DFT results

Q: What does MACE-MPA-0 (machine-learned potential) give for TlNbS3 (Pnma) (remark: doubtful: it relaxed to a cell whose proportions differ from the given one's by over 8%)?
A: The G_VRH is 13.89 GPa, the modulus of elasticity (Hill average) is 35.85 GPa, the isotropic Poisson ratio (VRH) is 0.290, the vL (polycrystal) is 2.940 km s⁻¹, the transverse sound velocity vt of the polycrystalline aggregate is 1.598 km s⁻¹ and the elastic-constant Debye temperature TD is 183.9 K.

Task: estimate the PET-MAD-S 1.6 (machine-learned potential) result for a sheet of ScTeCl (+2% biaxial strain in its plane).
Answer: E_strain 5.494 meV atom⁻¹ and avg. in-plane σ2D (tension > 0) 0.941 N/m

Q: What does AM05 give for gamma-CMo (P-6m2)?
A: The heat of formation is -0.21 eV/atom.
As measured, it has a formation enthalpy of -8.4 kJ/mol (simple hexagonal, 298 K).

Task: estimate the PET-MAD-S 1.6 (machine-learned potential) result for AuPdSn₈ (C222).
Answer: G_VRH 19.02 GPa, modulus of elasticity (Hill average) 51.09 GPa, isotropic Poisson ratio (VRH) 0.343, vL (polycrystal) 3.085 km s⁻¹, transverse sound velocity vt of the polycrystalline aggregate 1.508 km s⁻¹ and elastic-constant Debye temperature TD 172.8 K

Task: estimate the DFT-PBEsol result for Au₅O₆Pb₂ (P-31m).
Answer: density of states within about 0.4 eV of the Fermi energy 0.298 states/eV per atom

Q: What does DFT-PBE give for AuCuGe₂ (P-3m1) (-1% equibiaxial strain in (10-10))?
A: The unit-cell edge length c is 5.214 Å, the theoretical density is 9.454 g cm⁻³, the mean NN distance is 2.570 Å, the shortest bond length from Ge to its first coordination sphere is 2.557 Å, the d_max from Ge to its first coordination shell is 2.730 Å and the lattice strain perpendicular to the (10-10) planes is 1.358 %.

Task: estimate the DFT (r2SCAN) result for In4PO4I (C2/m).
Answer: density of states within about 0.2 eV of the Fermi energy 0.260 states/eV per atom

Task: estimate the DFT-PBE result for GaO₃Sc (R3c) (+2% equibiaxial strain in (0001)) (remark: doubtful).
Answer: E_strain 9.548 meV atom⁻¹

Task: estimate the r2SCAN+rVV10 result for GaSe (Fm-3m) (remark: doubtful: it includes the strain energy of another functional's geometry).
Answer: heat of formation -0.41 eV/atom
In the lab, GaSe (phase not stated) shows a formation enthalpy of -146.4 kJ/mol (298 K).

Q: What does DFT-PBE give for Cd₂Mg₃O₅ (I4/mmm)?
A: The conduction-band effective mass is 0.21 m_0.

Task: estimate the PET-OMAD-S (machine-learned potential) result for AsNb₄P₃ (Pmm2).
Answer: average volume per atom 16.0 Å³/atom

Q: What does DFT-PBE give for InGaO3 (P63/mmc)?
A: The a-axis length is 3.369 Å, the unit-cell edge length c is 12.22 Å, the theoretical density is 6.429 g cm⁻³ and the mean NN distance is 2.017 Å.
As measured, InGaO3 (P63/mmc) has a = 3.31, c = 12.039 Å (diffraction).

Task: estimate the GW (G₀W₀@PBE) result for antifluorite Li2Te (Fm-3m) (at 0.5 GPa).
Answer: calculated Eg 3.75 eV

Task: estimate the hybrid DFT (HSE06) result for a sheet of VSn2PtS8 (+1.6% biaxial strain in its plane).
Answer: highest spin moment of any atom 1.069 Bohr magnetons

Task: estimate the PBE+U result for B₃CoLi₃O₇ (P-1).
Answer: heat of formation -2.52 eV/atom

Q: What does DFT-PBEsol give for Mg₂SSe (P6₃mc)?
A: The theoretical density is 2.731 g cm⁻³, the mean NN distance is 2.476 Å, the a-axis length is 4.109 Å, the unit-cell edge length c is 13.27 Å and the average Mg-site bond length (4 nearest neighbors) is 2.509 Å.

Task: estimate the PET-OMat-S (machine-learned potential) result for Pb₂Pr₂Sn (P4/mbm).
Answer: average volume per atom 31.5 Å³/atom

Task: estimate the PBE+U result for Rb3HoV2O8 (P-3m1).
Answer: average volume per atom 18.3 Å³/atom

Task: estimate the SevenNet-l3i5 (machine-learned potential) result for a sheet of WSeTe (+0.8% biaxial strain in its plane) (remark: without LO-TO splitting).
Answer: highest Γ-point phonon frequency 267 cm⁻¹

Q: What does HSEsol give for Cd₅Te₆Zn (P31m)?
A: The calculated minimum vertical band gap is 1.432 eV.

Q: What does DFT-PBE give for GaN (P = 2.5 GPa)?
A: The volume strain εV is -1.411 %.

Task: estimate the DFT-PBE result for anti-NiAs-type NNb (+0.8% equibiaxial strain in (0001)).
Answer: wavenumber of the lowest-lying optical phonon at the Brillouin zone centre (negative if imaginary) 161.4 cm⁻¹

Task: estimate the DFT (LDA) result for CuSbF2I2 (P4mm).
Answer: heat of formation -1.18 eV/atom

Task: estimate the DFT-PBE result for CaHfNi₄Si₄ (C2/m) (remark: doubtful: it includes the strain energy of another functional's geometry).
Answer: heat of formation -0.66 eV/atom

Task: estimate the PET-MAD-S 1.6 (machine-learned potential) result for AuBe (P213).
Answer: incompressibility 148 GPa

Q: What does GW (G₀W₀@PBEsol) give for Cd₂SSe (P3m1)?
A: The calculated minimum vertical band gap is 1.472 eV.

Q: What does GW (G₀W₀@LDA) give for rock-salt IK (uniaxial strain ε = -0.5% along [110])?
A: The calculated minimum vertical band gap is 6.042 eV.
As measured, unstrained IK (Fm-3m) has a band gap of 6.3 eV (direct).

Task: estimate the DFT-PBE result for Ca2WMoO8 (C2) (-1.2% uniaxial strain along [010]) (remark: doubtful).
Answer: conduction-band effective mass 4.69 m_0

Q: What does SevenNet-0 (machine-learned potential) give for Bi₂Ge₂Te₅ (Cm)?
A: The average volume per atom is 33.7 Å³/atom.

Task: estimate the DFT-PBEsol result for Hf₅N₆Nb (C2/m) (uniaxial strain ε = +2% along [100]).
Answer: a-axis length 10.20 Å, cell length b 4.464 Å, unit-cell edge length c 6.285 Å, theoretical density 13.09 g cm⁻³, mean NN distance 2.219 Å and shortest bond length from N to its first coordination sphere 2.194 Å

Task: estimate the PET-OMAD-S (machine-learned potential) result for HfN₈Ti₇ (P2/m) (-1% equibiaxial strain in (100)).
Answer: average volume per atom 9.4 Å³/atom

Task: estimate the DFT-PBEsol result for STi (P-6m2) (uniaxial strain ε = -1% along [0001]).
Answer: wavenumber of the lowest-lying optical phonon at the Brillouin zone centre (negative if imaginary) 354.8 cm⁻¹